Calculated properties

crystal & space group & experimental value & theory & cell volume per atom [Å³/atom] \\
\hline
Fe2CoPt2Ni3 & C2/m & - & MACE-MPA-0 (machine-learned potential) & 12.7 \\
ordered Ta0.5Nb0.5AsSb0.5P0.5 & No. 8 & - & PET-OMat-S (machine-learned potential) & 19.2 \\
NdAlO3 & R-3c & volume 10.69 Å³/atom (diffraction) & DFT (PBEsol) & 10.4 \\
ZnVF5 & C2/c & - & MACE-MPA-0 (machine-learned potential) & 13.3 \\
PbTiCl6 & R3 & - & rev-vdW-DF2 & 27.5 \\
HfCoNiSi2 & C2/m & - & DFT (PBEsol) & 13.2 \\
alpha-elemental tantalum & - & volume 18.06 Å³/atom (diffraction) & DFT (PBE) & 18.3 \\
Au2Cu & No. 164 & - & PW91 & 16.4 \\
monoclinic AlGaO3 & - & - & SevenNet-0 (machine-learned potential) & 10.4 \\
rutile WO2 & P42/mnm & WO2 (P21/c): volume 11.09 Å³/atom (diffraction) & DFT (PBE) & 11.2 \\
ordered AlAs0.75P0.25 & No. 215 & - & PBEsol+D3 & 22.3 \\
Sc2InAlN4 & C2/m & - & PET-OMat-S (machine-learned potential) & 11.1 \\
ordered Na0.5Li0.5Ta0.5Nb0.5O3 & No. 146 & - & DFT (PBEsol) & 11.3 \\
GeSi2 & No. 2 & - & PET-OMat-S (machine-learned potential) & 21.4 \\
alpha-elemental gallium & - & volume 19.47 Å³/atom (diffraction) & PET-OMAD-S (machine-learned potential) & 19.1 \\
ε-indium(II) selenide & - & - & optB88-vdW & 30.8 \\